{"compound": "MnPtSb", "space_group": "F-43m", "method": "DFT-r2SCAN", "maximum on-site magnetic moment [μ_B]": 4.12, "net magnetization [T]": 0.81, "abs((N_↑ − N_↓)/(N_↑ + N_↓)) at EF [%]": 43, "energy gain of the FM state over the most stable alternative spin configuration [meV per magnetic atom]": 125, "observed": "ordered moment = 4.02 μB (for Mn, XMCD sum rules), saturation magnetisation = 0.691 T (bulk value, approximate)"}